Computed values

Sr2TeBr2 in R-3m, rhombohedral, atomically thin sheet, 2-layer; HSE06+D3 (remark: doubtful: the cell may not be fully relaxed); calculated smallest direct gap 4.135 eV
Ca2SrTe3(10-10) surface in P-3m1, trigonal, 11.8 Å thick film; HSE; calculated smallest direct gap 1.261 eV
ZnPb2O2Cl2 in C2/m, monoclinic, atomically thin sheet, 2-layer; HSE; calculated smallest direct gap 3.814 eV
Si(010) surface in P21/m, monoclinic, H-capped slab of thickness 5.8 Å; LDA; calculated smallest direct gap 2.306 eV; vs lab value: bulk Si (phase not stated): smallest direct gap = 3.4 eV (4.2 K, at Γ point)
Cs2AgAuTe2 in P-6m2, (11-20) surface, 4.7 Å film; HSE; calculated smallest direct gap 2.554 eV
ZrS2 in R-3m, rhombohedral, atomically thin sheet, 3-layer; HSE06+D3; calculated smallest direct gap 2.581 eV
CdRb2SbH(010) surface in P21/m, monoclinic, 4.7 Å thick film; GGA-PBEsol; calculated smallest direct gap 1.219 eV
SrO3(010) surface in Aea2, orthorhombic, 12.9 Å thick film; LDA; calculated smallest direct gap 2.349 eV
SnGe2(001) surface in Imma, orthorhombic, H-capped slab of thickness 12.0 Å; r2SCAN+rVV10; calculated smallest direct gap 0.351 eV
MgCuP in P4/nmm, (001) surface, 18.3 Å film; LDA (remark: doubtful: the gap is so narrow that the bands may be crossed or inverted); calculated smallest direct gap 0.073 eV
MgTe in Pmmn, orthorhombic; HSE; calculated smallest direct gap 3.193 eV; vs lab value: MgTe (F-43m): band gap = 3.6 eV
La2LiSbO6(010) surface in P21/c, monoclinic, 8.6 Å thick film; HSEsol+SOC; calculated smallest direct gap 4.030 eV
AlCd2AgS4(100) surface in I-42m, tetragonal, 11.5 Å thick film; HSE03; calculated smallest direct gap 2.195 eV
TlNa2As(010) surface in P21/m, monoclinic, 6.8 Å thick film; optPBE-vdW; calculated smallest direct gap 0.808 eV
ZnHg4Se2Te3(100) surface in Imm2, orthorhombic, 4.4 Å thick film; PBEsol+D3; calculated smallest direct gap 1.406 eV
Sr2AuN in R-3m, (11-20) surface, 7.6 Å film; HISS; calculated smallest direct gap 1.248 eV
VLiRb2S4 in Fddd, orthorhombic; r²SCAN; calculated smallest direct gap 1.844 eV
InSe2 in C2/m, sheet, 2 layers; HLE16; calculated smallest direct gap 1.241 eV
BiSc2SbTe6 in Cm, monoclinic; r2SCAN+rVV10; calculated smallest direct gap 0.950 eV
Na2ZrCl6 in R-3, sheet, 3 layers; HSE06+D3(BJ); calculated smallest direct gap 5.099 eV; direction-averaged hole mass mh (harmonic mean) 7.074 m₀
Ag2ClBr in Fmm2, orthorhombic; WC; calculated smallest direct gap 1.244 eV
InAlS3 in Cmc21, sheet, 2 layers; r2SCAN+rVV10; calculated smallest direct gap 2.726 eV
Zn2CdSTe2(100) surface in I-4m2, tetragonal, 6.3 Å thick film; HISS; calculated smallest direct gap 2.293 eV
Al2B2P3As(11-20) surface in P3m1, trigonal, 5.3 Å thick film; PBEsol+D3; calculated smallest direct gap 0.379 eV
CdMgO2(010) surface in Pmmn, orthorhombic, 4.5 Å thick film; r2SCAN+D3(BJ); calculated smallest direct gap 2.104 eV
Zr3Sr2O8(110) surface in C2/m, monoclinic, 16.9 Å thick film; HSE; calculated smallest direct gap 5.396 eV
W2SrBaO8(100) surface in I-4m2, tetragonal, 7.8 Å thick film; r²SCAN; calculated smallest direct gap 5.237 eV
CsLaTe2 in R3m, (11-20) surface, 4.7 Å film; HSE; calculated smallest direct gap 3.049 eV
Cd2MgS3(100) surface in Cmc21, orthorhombic, 6.1 Å thick film; r2SCAN+D3(BJ); calculated smallest direct gap 2.922 eV
NbCuO3(010) surface in P-1, triclinic, 9.0 Å thick film; HISS; calculated smallest direct gap 2.977 eV; vs lab value: bulk NbCuO3 (C2/m): smallest direct gap = 2.09 eV (powder, diffuse reflectance)
Nb3AsP2(100) surface in Fdd2, orthorhombic, 3.6 Å thick film; HSE (remark: doubtful); calculated smallest direct gap 0.654 eV
SnGaBiTe in R3m, rhombohedral, atomically thin sheet, 2-layer; HSE06+D3(BJ); calculated smallest direct gap 0.304 eV